Simulation summary

formula & symmetry & case & experiment & method & remark & result \\
\hline
HfGeS$_{3}$ & Pnma, no. 62 & (102) slab & - & r2SCAN+rVV10 & - & specific surface energy 0.23 J/m² \\
AuNi$_{6}$La$_{12}$ & Im$\bar{3}$, no. 204 & - & - & r2SCAN & - & net spin moment 0.00 μB per atom \\
Sn$_{3}$GaCa$_{4}$ & Pmm2, no. 25 & - & - & PBEsol & - & G 27 GPa; elastic modulus 66 GPa \\
SnAu$_{2}$HgSe$_{3}$S & Cm, no. 8 & - & - & HSE06 & - & calculated lowest direct bandgap 1.04 eV \\
rhombohedral perovskite CrLaO3 & - & - & volume 11.79 Å³/atom (diffraction) & r2SCAN+U & - & atomic volume 11.8 Å^3/atom \\
CeO8PbV2 & No. 119 & - & - & r2SCAN+U & - & bulk modulus B$_{0}$ 113 GPa \\
RuSn & Pm-3m & - & - & r2SCAN & - & G 67 GPa; elastic modulus 180 GPa \\
Ag$_{5}$Ba & P6/mmm, no. 191 & (11$\bar{2}$1) slab & - & r2SCAN & - & work function 3.23 eV \\
TaSe & P$\bar{6}$m2, no. 187 & - & - & r2SCAN & - & net spin moment 0.00 μB per atom \\
Zn$_{2}$CdMgTe$_{4}$ & I$\bar{4}$, no. 82 & (105) slab & - & r2SCAN+rVV10 & may be polar & specific surface energy 0.62 J/m² \\
RuNb$_{2}$Ta$_{2}$ & R$\bar{3}$m, no. 166 & non-spin-polarized & - & r2SCAN & - & volumetric mass density 12.68 g/cm^3; E$_{coh}$ 7.19 eV per atom; total density of states (TDOS) at E$_{F}$ 0.519 per eV per atom \\
LuTe & P6$_{3}$/mmc, no. 194 & - & - & r2SCAN+rVV10 & - & enthalpy of formation -1.31 eV per atom \\
GaNbP$_{2}$O$_{12}$S & Cc, no. 9 & substitutional tellurium impurity at the niobium site & - & the study of a defect in HSE06 (with r2SCAN's lattice and size correction) & - & donor ionisation energy E$_{C}$ − E$_{D}$ calculated with HSE06 2.78 eV; acceptor transition level of the defect above the valence band maximum (HSE06) 1.69 eV; deepest defect transition level measured from the nearer of the VBM and CBM (HSE06) 1.69 eV \\
pabstite (BaSnSi3O9) & - & - & - & r2SCAN & - & volumetric mass density 4.12 g/cm^3; energy relative to competing phases -28 meV/atom; E$_{coh}$ 6.10 eV per atom \\
Ni$_{3}$MnGe$_{2}$ & P6$_{3}$/mmc, no. 194 & - & - & r2SCAN & - & net spin moment 0.00 μB per atom \\
Ti$_{7}$Ca$_{8}$GeO$_{24}$ & I4/m, no. 87 & (211) slab & - & r2SCAN & - & specific surface energy 1.27 J/m² \\
powellite (MoCaO$_{4}$) & - & - & band gap 4.76 eV (single crystal, optical absorption edge) & HSE06 & - & calculated lowest direct bandgap 4.88 eV \\
Ba6Mn5O16 & Cmce & - & - & r2SCAN+U & - & largest local moment 2.54 μB; volume magnetization μ$_{0M}$ 0.00 T; energetic preference for ferromagnetism over the lowest-lying alternative ordering -46 meV per magnetic atom \\
Ag3CuTa12O32 & P2 & no spin & - & HSE06 & - & volumetric mass density 9.57 g/cm^3 \\
zeta-Ti$_{4}$N$_{3}$ & - & helium interstitial & - & OFR2 & - & binding energy for single-He insertion -2.54 eV; partial atomic volume of a single added He atom 3.6 Å^3; ΔM$_{tot}$ of the cell on adding one He atom 0.00 μB \\
Cu$_{4}$Hf$_{3}$Si$_{4}$ & Immm, no. 71 & - & - & r2SCAN & - & calculated bandgap energy 0.00 eV \\
Mg$_{4}$Bi$_{2}$O$_{9}$ & P3c1, no. 158 & - & - & HSE06 & - & atomic volume 11.4 Å^3/atom \\
MnSi$_{2}$ & I4/mmm, no. 139 & - & - & r2SCAN & - & net spin moment 0.00 μB per atom \\
PbTiO4 & I41md & - & - & derived from HSE06, and from the study of self-trapping (r2SCAN, with the carrier's self-interaction removed), with any spin-orbit correction & - & calculated electron polaron level relative to the valence band maximum, with any spin-orbit correction to E$_{g}$ 1.84 eV \\
SnTi$_{2}$Hf & Cmcm, no. 63 & - & - & r2SCAN & - & atomic volume 19.2 Å^3/atom \\
InZnAsSe & R3m, no. 160 & (01$\bar{1}$8) slab & - & r2SCAN+rVV10 & - & specific surface energy 0.60 J/m² \\
Mg$_{2}$Na$_{2}$O$_{3}$ & P2$_{1}$/c, no. 14 & - & - & DD-RSH-CAM & - & offset of the lowest direct gap above the band gap calculated with DD-RSH-CAM 0.00 eV \\
LiSi$_{2}$N$_{3}$ & Cmc2$_{1}$, no. 36 & - & - & HSE06 & - & calculated lowest direct bandgap 6.99 eV; volumetric mass density 3.01 g/cm^3; energy relative to competing phases -106 meV/atom \\
TaTe5 & Cmcm & - & - & vdW-DF-cx & - & enthalpy of formation -0.15 eV per atom \\
CuAlP2Se6 & R3 & - & - & HSE06+D3 & - & calculated bandgap energy 2.19 eV \\
wurtzite BeO & P6$_{3}$mc, no. 186 & face: (1 0 0), atoms: as cut & - & a search for surface states (r2SCAN) & - & calculated energy range of the band gap covered by surface states 4.22 eV; calculated energy by which filled surface states extend into the bandgap 0.61 eV; calculated extent of unoccupied surface states into the band gap 3.61 eV \\
Mg2HgZn2Se5 & I-4m2 & (001) surface & - & r2SCAN+rVV10 & - & IP 6.16 eV \\